First-principles data

r²SCAN+rVV10 run on ottemannite Sn2S3 in Pnma, (001) surface finished: ionization potential = 5.46 eV [experiment: Sn2S3 (Pnma): ionisation energy = 4.66 eV (single crystal, XPS valence band edge and secondary electron cutoff)]
r²SCAN+rVV10 run on ZnAl2Te2Se2 in C2 finished: net moment = 0.00 μB per atom
a hydrogen-like model (on r²SCAN's band mass) run on Cd5SeS4 in I4/m, point defect Cl_S (remark: a hydrogen-like estimate) finished: dopant donor level below the conduction-band bottom = 0.00 eV, defect's deepest level, from the nearer band edge = 0.00 eV
DFT-r2SCAN run on RbCr3O5 in P2_1/m finished: lead of parallel spins over the best other order = -75 meV per magnetic atom
DFT-r2SCAN run on Rb8Pd3PtGe4O16 in P-4, (001) surface (remark: perhaps lowered by a distortion) finished: surface energy = 0.42 J/m²
DFT-r2SCAN run on Ba3C12O2 in P-3m1 finished: density = 4.06 g/cm³, energy above competing phases = 41 meV/atom, cohesive energy = 6.74 eV/atom, states at Fermi level = 0.21 per eV per atom
r²SCANh run on MgMoN2 in P6_3/mmc finished: calculated least direct gap = 2.35 eV, calculated band gap with spin-orbit coupling = 1.28 eV, density = 6.44 g/cm³, energy above competing phases = -228 meV/atom
DFT-r2SCAN run on Ir4Hg2Al3 in I4/mmm finished: calculated band gap = 0.00 eV